DFT results

As measured, unstrained SnO2 (P42/mnm) has a volume of 11.92 Å³/atom (diffraction).
Task: estimate the LDA result for scrutinyite-type SnO$_{2}$ (under biaxial strain of +1% in the (010) plane).
Answer: volume 12.0 Å³/atom

Task: estimate the PBE result for trigonal CoCuGa$_{3}$ (#156).
Answer: energy of formation -0.22 eV/atom

Task: estimate the PBEsol result for MgZn2Te3 (P3m1) (remark: without LO-TO splitting).
Answer: top optical phonon 276 cm-1

Q: What does r²SCAN give for tetragonal PbZrO$_{2}$Se (#123) (at 5 gigapascals)?
A: The hole mass (harmonic mean over directions) is 0.179 m_e.

Task: estimate the LDA result for hexagonal SiGe (#194).
Answer: density of states within about 0.2 eV of the Fermi level 0.365 states/eV per atom, mean Fermi velocity 11.20 10⁵ m/s, shear modulus (Hill average) 31.85 GPa and Young's modulus (Hill average) 84.88 GPa

Q: What does r²SCAN give for orthorhombic NiCu$_{3}$ (#65) (at 4.5 gigapascals)?
A: The density of states within about 0.2 eV of the Fermi level is 0.471 states/eV per atom and the mean Fermi velocity is 5.890 10⁵ m/s.

Task: estimate the GLLB-SC result for Ca6N2PSb (P4/mmm).
Answer: mean electron mass 0.30 m_e

Task: estimate the PBE result for trigonal MgZn$_{2}$SeTe$_{2}$ (#156).
Answer: hole mass (harmonic mean over directions) 0.245 m_e, shear modulus (Hill average) 18.77 GPa, Young's modulus (Hill average) 49.06 GPa, elastic constant C11 70.03 GPa and elastic constant C12 28.62 GPa

Task: estimate the PBE result for hexagonal Ti$_{2}$CSn (#194) (with the lattice vectors of Hf$_{2}$CSn).
Answer: lowest optical phonon at the zone centre (negative if imaginary) 45.90 cm⁻¹

Q: What does MACE-MPA-0 (machine-learned potential) give for a 2D form of Al$_{2}$SeS (biaxially strained in plane by +1%) (remark: without LO-TO splitting)?
A: The top optical phonon is 418 cm-1.

Q: What does r²SCAN give for cubic La$_{2}$CoHfO$_{6}$ (#225) (remark: not the ground state)?
A: The density of states within about 0.2 eV of the Fermi level is 0.519 states/eV per atom, the spin polarisation near the Fermi level is -100 % and the largest spin moment on one atom is 2.691 μB.

Q: What does vdW-DF-C09 give for orthorhombic Sr$_{2}$BiTaO$_{6}$ (#25)?
A: The theoretical smallest direct gap is 2.125 eV.

Q: What does SevenNet-0 (machine-learned potential) give for HfSnC2O8 (I-4m2) (at 1.5 GPa)?
A: The volume is 9.6 Å³/atom.

Task: estimate the r²SCAN result for monoclinic In$_{6}$PAs$_{2}$Sb$_{3}$ (#8) (under biaxial strain of -0.5% in the (100) plane).
Answer: volume 26.1 Å³/atom

Q: What does PBE give for CuPt-ordered Ga$_{2}$PAs (under biaxial strain of +0.75% in the (11$\bar{2}$0) plane)?
A: The volume is 22.9 Å³/atom.

Q: What does MACE-MPA-0+D3(BJ) (machine-learned potential) give for BaTaSbO6 (F-43m)?
A: The lowest optical phonon at the zone centre (negative if imaginary) is 131.0 cm⁻¹.

Q: What does PBEsol give for rhombohedral CsGeBr3 (R3m)?
A: The mean electron mass is 0.11 m_e.

Task: estimate the PBEsol result for monoclinic Nb$_{4}$AsP$_{3}$ (#9) (Cc configuration, 38% heteroatomic pairs) (remark: doubtful: it includes the strain energy of another functional's geometry).
Answer: energy relative to the C2 order -5.137 meV/atom

In experiments on Fe (Im-3m), the Poisson's ratio is 0.291 (treated as isotropic solid), the longitudinal speed of sound is 5.96 km/s (bulk (plate) velocity) and the transverse speed of sound is 3240 m/s (298 K, Armco iron). In experiments on Fe (α, Im-3m), the Debye temperature is 467 K (bulk).
Task: estimate the PBEsol result for cubic Fe (#225) (remark: doubtful).
Answer: elastic constant C44 269.8 GPa, Poisson's ratio (Hill average) 0.250, longitudinal speed of sound in a polycrystal 7.813 km/s, transverse speed of sound in a polycrystal 4.510 km/s and elastic Debye temperature 695.3 K

Measurements on HfC (Fm-3m) find a bulk modulus of 241 GPa (298 K).
Q: What does PBE give for B1 HfC?
A: The bulk modulus is 238 GPa.

Task: estimate the HSE06@PBE result for SnSiO4 (Cmmm) (+2% biaxial strain in the (001) plane).
Answer: theoretical band gap 3.71 eV

Q: What does r²SCAN give for tetragonal Co$_{2}$Ni$_{3}$Si$_{10}$ (#139)?
A: The density of states within about 0.4 eV of the Fermi level is 0.174 states/eV per atom.

Task: estimate the LDA result for cubic LiCoSc$_{2}$ (#225).
Answer: energy of formation -0.20 eV/atom

Task: estimate the PET-OMat-S (machine-learned potential) result for TaCoAl10 (R-3).
Answer: elastic constant C44 58.81 GPa